First-principles data

Task: estimate the hybrid DFT (HSE06) result for Hf2Pd3In (P-3m1, no. 164).
Answer: calculated band gap 0.00 eV

Task: estimate the DFT (r2SCAN) result for Sc2HfPd3Ge3 (Amm2, no. 38).
Answer: volume 17.0 Å³ per atom

Q: What does r2SCAN+SOC give for a Cd2ZnS2Te(010) slab (Cm, no. 8) (t_film = 4.1 Å) (remark: doubtful: it includes the strain energy of another functional's geometry)?
A: The surface energy is 0.28 J/m².

Task: estimate the DFT (r2SCAN) result for Cu2V2O7 (Fdd2) (remark: not the ground state).
Answer: calculated band gap 0.96 eV
As measured, it has a band gap of 2.13 eV (powder, diffuse reflectance).